formula; symmetry; case; lab value; functional; remark; result
CrSbF6; R-3, no. 148; -; -; PBEsol+SOC; -; "maximum atom-resolved spin moment 2.808 μ_B; maximum on-site orbital magnetic moment (absolute value) 0.047 μ_B"
ordered Hf0.75Zr0.25RuSb; P-43m, no. 215; -; -; PET-MAD-S 1.6 (machine-learned potential); -; "arithmetic mean of the Voigt and Reuss shear moduli 36.17 GPa; aggregate Young's modulus Y (VRH) 98.61 GPa; largest normal-mode wavenumber at the simulation cell's Brillouin-zone center 179.3 cm-1; energy relative to the composition-weighted average of HfRuSb and ZrRuSb in their F-43m forms 1.059 meV atom⁻¹; Hill-averaged Poisson ratio 0.363; longitudinal acoustic velocity (polycrystalline average) 4.088 km/s"
ordered Cd0.75Hg0.25Se; Cm, no. 8; -; -; DFT-HSE06; doubtful: it includes the strain energy of another functional's geometry; energy relative to the composition-weighted average of CdSe and HgSe in their P63mc forms 2.009 meV atom⁻¹
β-cristobalite SiO2; I-42d, no. 122; +4.5% shear strain between [110] and [001]; unstrained SiO2 (P42/mnm): optical gap = 8.75 eV (single crystal, 290 K, optical absorption threshold); GW (G0W0@PBEsol); -; calculated smallest direct gap 8.762 eV